## Fe₂Co₂PdPtMnNi (R3m)
optB86b-vdW results
magnetization M: 1.73 μ_B/atom

## Ga₂Al₅BN₈ (P3m1), on the lattice of In2Al5BN8
PBE results
harmonic average of the effective mass of holes over crystal directions: 0.680 mₑ

## SrAl2SnO6 (R32)
rigid-ion Morse (force field) results
remark: without LO-TO splitting
highest optical phonon frequency at Γ: 877 1/cm

## L12 Fe₃Pt
r²SCAN results
magnetization M: 2.34 μ_B/atom
experimental value: saturation moment per atom = 2.24 μB (Cu3Au type, 0 K, ordered state)

## CuNiO₄, 2D sheet
rVV10+U results
magnetization M: 0.17 μ_B/atom

## Pb2SeS (P-4m2)
LDA results
remark: doubtful: the gap is so narrow that the bands may be crossed or inverted
theoretical smallest valence-to-conduction band gap at the same k-point: 0.650 eV
experimental value: PbS0.5Se0.5 (alloy, Fm-3m): band gap = 0.33 eV (300 K)

## 4H-carborundum, -0.75% biaxial strain in the (0001) plane
Vashishta (force field) results
mean atomic volume: 10.2 Å³/atom
experimental value: unstrained SiC (R3m): volume = 10.33 Å³/atom (diffraction)

## ScInN₂ (C2/m), -0.8% uniaxial strain along [001]
PBE results
mean atomic volume: 12.3 Å³/atom

## TlKMnF4 (I4mm)
CHGNet 0.3.0+D3(BJ) (machine-learned potential) results
G_Hill: 13.41 GPa
E_VRH: 36.48 GPa
C11: 80.61 GPa
C12: 28.02 GPa
C13: 25.63 GPa
C33: 71.45 GPa

## 2H-MoTe2 (P63/mmc), +2% biaxial strain in the (0001) plane
rev-vdW-DF2 results
(0001) out-of-plane strain: -1.030 %

## Al3PAs2 (I-4m2)
HSE06 results
theoretical smallest valence-to-conduction band gap at the same k-point: 2.556 eV

## TiSi₅C₆ (P3m1), +1% uniaxial strain along [11-20]
PET-OMat-S (machine-learned potential) results
mean atomic volume: 11.0 Å³/atom